In the lab, bulk AgGaTe2 (chalcopyrite, I-42d) shows a band gap of 1.32 eV (298 K, direct). At the HSE06 hybrid DFT level, the (110) surface of AgGaTe2 (space group I-42d) (8.9 Å film) shows a computed band gap Eg of 1.99 eV.
According to HSE06 hybrid DFT, CdAs (space group Pbca) has a computed band gap Eg of 0.71 eV.
According to HSEsol, InGaAl2S6 (space group R3) has a computed band gap Eg of 2.66 eV.
At the optB88-vdW level, a 2D sheet of ordered PtS0.5Se1.5 (space group P2/m, No. 10) (1 layer thick) shows a computed band gap Eg of 0.25 eV.
In the lab, Ba2YInSe5 (Cmc21) shows a band gap of 2.31 eV (powder, diffuse reflectance). At the HSE06 hybrid DFT level, Ba2YInSe5 (space group Cmc21, No. 36) shows a computed band gap Eg of 2.09 eV.
Experiment gives bulk MgSiN2 (Pna21) a band gap of 5.6 eV (X-ray emission and absorption). According to TPSS, the chalcopyrite MgSiN2(110) surface (film thickness 4.9 Å) has a computed band gap Eg of 2.09 eV.
According to DFT-LDA, a (001) film of Al2Si2O7 (about 9 Å thick (on the ordered crystal's own axes)) has a computed band gap Eg of 4.73 eV.
According to DFT (PBEsol), the TiTaC2(11-20) surface (space group R-3m, No. 166) (film thickness 6.2 Å) has a computed band gap Eg of 0.00 eV.
At the r2SCAN+D3(BJ) level, a 2D sheet of HfSnSe2Te2 (space group Pm, No. 6) (1 layer thick) shows a computed band gap Eg of 0.00 eV.
At the r2SCAN+rVV10 level, the (010) surface of Hg2ZnTe3 (space group Imm2) (20.6 Å film) shows a computed band gap Eg of 0.64 eV.
In the lab, bulk SiC (4H polytype, P63mc) shows a band gap of 3.26 eV. At the HSE06@PBE level, the 4H-SiC(10-10) surface (space group P63mc, No. 186) (10.7-Å-thick slab passivated with hydrogen) shows a computed band gap Eg of 3.57 eV.
According to DFT (PBE), HfTaTi2Ge4Si4 (space group C222) has a computed band gap Eg of 0.00 eV.
According to DFT (PBE), the (110) surface of CsTlClI (space group P4mm) (7.0 Å film) has a computed band gap Eg of 3.34 eV.
When bulk TiSi (Pnma) is measured, the band gap is 0 eV (metallic, no gap). According to DFT (PBEsol), the FeB-type TiSi(001) surface (film thickness 12.3 Å) has a computed band gap Eg of 0.00 eV.
Experiment gives bulk SiO2 (quartz, P3121) a band gap of 9.0 eV (approximate). At the HSEsol level, a (110) slab of orthorhombic tridymite (SiO2) (space group C2221, No. 20) (film thickness 4.4 Å) shows a computed band gap Eg of 7.28 eV.
At the HSE06@PBE level, CsYCdTe3 (space group Cmcm) shows a computed band gap Eg of 2.36 eV.
According to PBE+rVV10L, a (110)-oriented slab of TiN (thickness ~8 Å, Zr replacing the outermost Ti atoms) has a computed band gap Eg of 0.00 eV.
Experimentally, In0.5Ga0.5As (alloy) has a band gap of 0.8 eV (polycrystal, 100 K, direct, n = 5e16 to 2.5e18 cm-3, photoconductivity). According to HSE06+D3(BJ), ordered In0.5Ga0.5As (space group Cm, No. 8) has a computed band gap Eg of 0.23 eV.
As measured, WMoS4 (alloy, P63/mmc) has a band gap of 1.4 eV (photoluminescence at ambient conditions). According to HSE06@PBE, WMoS4 (space group Cm) has a computed band gap Eg of 1.41 eV.
At the DFT (PBEsol) level, the MnFe3(11-20) surface (space group P-6m2, No. 187) (film thickness 4.9 Å) (remark: doubtful) shows a computed band gap Eg of 0.00 eV.
According to DFT (PBEsol), a (110)-oriented slab of GaBi (thickness ~11 Å, As replacing the outermost Bi atoms) has a computed band gap Eg of 0.00 eV.
According to r2SCAN meta-GGA, the AlBAsSb(11-20) surface (space group R3m, No. 160) (film thickness 7.8 Å) has a computed band gap Eg of 0.45 eV.
According to HSE06 hybrid DFT, ordered Zn0.25Cd0.75Te (space group P-43m, No. 215) has a computed band gap Eg of 1.76 eV.
At the DFT (PBE) level, ordered In0.75Ga0.25P0.25As0.75 (space group Pm, No. 6) shows a computed band gap Eg of 0.00 eV.
According to PBE0@PBE, Ca2F3Cl (space group R3m, No. 160) has a computed band gap Eg of 8.34 eV.
At the optB88-vdW level, the Pd2PtCo3O6(100) surface (space group C2/m, No. 12) (film thickness 12.7 Å) shows a computed band gap Eg of 0.00 eV.
Experimentally, HfSe2 (P-3m1) has a band gap of 1.24 eV (300 K, transmittance and thermoreflectance). According to PBE+D3(BJ), 1T-HfSe2 has a computed band gap Eg of 0.27 eV.
When GaP (F-43m) is measured, the band gap is 2.26 eV (300 K). According to PBE0@PBE, GaP (remark: doubtful: the step to a band edge, which was taken from another method's bands, may not hold here) has a computed band gap Eg of 2.98 eV.
According to HSE06@PBE, Ba2HfPbO6 (space group P4/mmm, No. 123) has a computed band gap Eg of 3.01 eV.
At the HSE06@PBE level, the ordered In0.25Ga0.25Al0.5P(010) surface (space group Cm, No. 8) (film thickness 9.8 Å) shows a computed band gap Eg of 1.71 eV.
According to r2SCAN meta-GGA, the Ru3Ni(110) surface (space group Cmc21, No. 36) (film thickness 9.0 Å) has a computed band gap Eg of 0.00 eV.
As measured, bulk Sb2Se1.5Te1.5 (alloy) has an optical gap of 0.09 eV (optical properties). According to HSE06@PBE, a 2D sheet of ordered Sb2Se1.5Te1.5 (space group Pm, No. 6) (2-layer slab) has a computed band gap Eg of 0.63 eV.